Ba2ZrFeO6 (Fm-3m)
functional: revPBE
magnetization M: 0.38 μB/atom

wurtzite indium(III) antimonide (P6<sub>3</sub>mc)
functional: MACE-MPA-0 (machine-learned potential)
shear modulus (VRH average): 17.86 GPa
aggregate Young's modulus Y (VRH): 46.58 GPa
elastic modulus C<sub>11</sub>: 63.94 GPa
elastic modulus C<sub>12</sub>: 32.98 GPa
elastic modulus C<sub>13</sub>: 21.78 GPa
elastic modulus C<sub>33</sub>: 75.08 GPa
experimental value: InSb (F-43m): shear modulus 22.1 GPa (isotropic average of measured elastic constants); InSb (zincblende, F-43m): Young's modulus 61.9 GPa (isotropic polycrystal average)

trigonal GaAlNP (P3m1), -3% biaxial strain in the (0001) plane, other dimensions held
functional: DFT (LDA)
remark: without LO-TO splitting
maximum zone-center phonon frequency (no LO-TO splitting): 720 cm-1

tetragonal TiHfCN (P4/mmm), +1.6% uniaxial strain along [001], other dimensions held
functional: DFT-PBEsol
remark: without LO-TO splitting
maximum zone-center phonon frequency (no LO-TO splitting): 615 cm-1